{"compound": "tetragonal Cr4 V5", "space_group": "#139", "method": "MACE-MPA-0 (machine-learned potential)", "bulk modulus [GPa]": 245}
{"compound": "monoclinic As8 Ca1 Ni2 Pd2 Sr3", "space_group": "#8", "method": "MACE-MPA-0 (machine-learned potential)", "shear modulus (Hill average) [GPa]": 25.17, "Young's modulus (Hill average) [GPa]": 67.25, "highest zone-centre vibration of the computed cell [cm⁻¹]": 204.9, "energy of mixing from Sr2PdNiAs4 and Ca2PdNiAs4 in the Amm2 structure [meV/atom]": 3.915, "Poisson's ratio (Hill average)": 0.336, "longitudinal speed of sound in a polycrystal [km/s]": 4.094}
{"compound": "cubic Ag1 B1 C4 P4", "space_group": "#215", "method": "PBEsol+D3(BJ)", "mean electron effective mass [m_e]": 1.88}
{"compound": "Pd8Te", "system": "(110) film, about 12 Å thick, with Pt for the outermost Pd", "method": "vdW-DF2", "density of states within about 0.2 eV of the Fermi level [states/eV per atom]": 1.097}
{"compound": "(100)-oriented tetragonal Ru1 Si3 Sr1 surface", "space_group": "#107", "system": "8.4 Å thick film", "method": "PET-OMAD-S (machine-learned potential)", "surface energy [J/m2]": 1.04}
{"compound": "beta-MgMoO4", "space_group": "C2/m", "system": "Ti substituting for Mo (site 1 of 2), 1 in 4", "experiment": "MgMoO4 (C2/m): optical gap = 4.97 eV (the energy at which the edge's Urbach tails converge, from 100 to 500 K, by optical absorption, on a single crystal)", "method": "HSE06", "theoretical widest gap near the Fermi level [eV]": 2.649, "theoretical gap between filled and empty levels [eV]": 2.531, "net spin moment of the cell [μB]": 2, "largest spin moment on one atom [μB]": 0.776}
{"compound": "tetragonal Co1 Ir2 Ni1", "space_group": "#123", "method": "PBEsol+DMFT", "largest lasting moment of a d shell in the paramagnet [μB]": 0.694, "largest instantaneous moment of a d shell [μB]": 1.603, "mass enhancement of the quasiparticles": 1.552}
{"compound": "(112̄0)-oriented hexagonal Cr1 Mo1 N4 Ta2 surface", "space_group": "#187", "system": "5.7 Å thick film", "method": "PET-OMat-S (machine-learned potential)", "surface energy [J/m2]": 1.84}
{"compound": "alpha-cristobalite GeO₂", "space_group": "#92", "system": "substitutional Ag impurity at the Ge site, on 1 of 8 sublattice sites", "method": "r2SCAN", "substitution energy [eV]": 8.11}
{"compound": "monoclinic Hf1 N4 Ti7 Zn4", "space_group": "#12", "system": "near configuration", "method": "PBEsol", "density of states within about 0.4 eV of the Fermi level [states/eV per atom]": 0.529, "interaction energy of the pair (negative for attraction) [eV]": -0.042}
{"compound": "half-Heusler YbPtSb", "system": "neutral Pt-on-Yb antisite defect, 24-atom simulation cell, with respect to the elemental phases", "method": "PBEsol", "formation energy [eV]": 3.16}
{"compound": "triclinic Cr1 I3 Rb1", "space_group": "#2", "method": "ωB97X", "largest spin moment on one atom [μB]": 3.672}
{"compound": "orthorhombic Cd1 Hg2 S3", "space_group": "#44", "method": "HSE06", "lattice constant a [Å]": 4.184, "lattice constant b [Å]": 12.54, "lattice constant c [Å]": 5.904, "density [g/cm³]": 6.539, "mean distance to the nearest neighbour [Å]": 2.554, "shortest distance between two atoms [Å]": 2.548}
{"compound": "La3TiBi5", "space_group": "P63/mcm", "system": "Ca substituting for La, 1 in 12", "method": "r2SCAN", "density of states within about 0.4 eV of the Fermi level [states/eV per atom]": 0.345}
{"compound": "trigonal Al1 C1 Hf3 N1", "space_group": "#164", "method": "SG4", "remark": "doubtful: the average over energy may be far from the value at the Fermi level itself, and can even change the other way", "density of states within about 0.4 eV of the Fermi level [states/eV per atom]": 0.345}
{"compound": "tetragonal Co1 Cr1 Ru2", "space_group": "#123", "system": "neutral vacant Co site, 32-atom simulation cell, with respect to the elemental phases", "method": "r2SCAN+rVV10", "remark": "doubtful", "formation energy [eV]": 2.56}
{"compound": "Ba2SrCl6", "space_group": "Immm", "system": "(100) surface, 10.1 Å film", "method": "MS-PBEl", "remark": "doubtful: it includes the strain energy of another functional's geometry", "surface energy [J/m2]": 0.20}
{"compound": "monoclinic Bi1 O4 Te1", "space_group": "#9", "system": "neutral vacant Te site (3-fold site), periodic cell with 24 atoms", "method": "GW (G0W0@PBEsol)", "theoretical gap between filled and empty levels [eV]": 1.248}
{"compound": "V12Pt3As", "space_group": "Pmmm", "system": "neutral V vacancy (site 4 of 5), 32-atom cell", "method": "r2SCAN", "density of states within about 0.4 eV of the Fermi level [states/eV per atom]": 1.034}
{"compound": "cubic Ni1 Ti2", "space_group": "#227", "system": "substitutional In impurity at the Ti site (6-fold site), on 1 of 16 sublattice sites", "method": "r2SCAN", "substitution energy [eV]": 0.43}
{"compound": "monoclinic ordered Ta₀.₄Nb₀.₆Ru", "space_group": "#10", "system": "neutral Ta-on-Ru antisite defect (next to 4 Nb, 6 Ru and 4 Ta), periodic cell with 30 atoms", "method": "r2SCAN", "mean outward shift of the defect site's first shell of neighbours [Å]": 0.017, "largest shift of a host atom [Å]": 0.057}
{"compound": "tetragonal La1 Se1 Sn1", "space_group": "#139", "method": "PBEsol", "volume [Å³/atom]": 27.4}
{"compound": "ZnVO3", "space_group": "P-1", "method": "HSE06", "volume [Å³/atom]": 13.9}
{"compound": "Sc4Ru2PdGa", "space_group": "R-3m", "system": "(11-20) surface, 6.8 Å film", "method": "HSE06", "work function [eV]": 3.88}